First-principles data

chalcopyrite MnGeAs2 by r2SCANh -> Mn spin magnetic moment ms 4.25 Bohr magnetons
IrHo (Pm-3m) by optB86b-vdW (remark: 4f moments left out) -> Ir spin magnetic moment ms 0.00 Bohr magnetons
spinel Cr2HgSe4 by revPBE+D3 (remark: D3 may have made this false) -> longitudinal sound speed cl 3.94 km/s, shear sound velocity 1.78 km/s, TD 212 K; vs experiment: Debye temperature 540 K (spinel, high temperature range)
MoCdTeO6 (P-421m) by HSE06+D3 (remark: D3 may have made this false) -> a 5.228 Å, lattice parameter c 9.002 Å; vs experiment: a = 5.284 Å (tetragonal)
W2BiErO9 (Pnma) by r2SCANh -> mean atomic volume 13 Å³/atom; vs experiment: volume 13.79 Å³/atom (293 K, diffraction)
Heusler SnVNi2 (Fm-3m) by PET-OMATPES (a learned potential that was trained on r2SCAN), at its own relaxed structure and not DFT's -> E_f -0.1 eV atom⁻¹
beta-GeS2 (P21/c), geometry: r2SCAN-rVV10 by CAM-B3LYP -> theoretical Eg (direct) 6.33 eV
Ba4Ge3S9Cl2 (P63) by r2SCAN -> cohesive energy 4.31 eV atom⁻¹
Th3N4 (R-3m) by PBE -> mean atomic volume 17 Å³/atom; vs experiment: volume 16.96 Å³/atom (diffraction)
VMgLiO4 (Cmcm) by PBEsol -> E_f -2.6 eV atom⁻¹
Y-124 (Cu4YBa2O8) by rev-vdW-DF2 -> Cu spin magnetic moment ms 0.00 Bohr magnetons
CdYb2S4 thiospinel by PBE0 -> E_f -1.7 eV atom⁻¹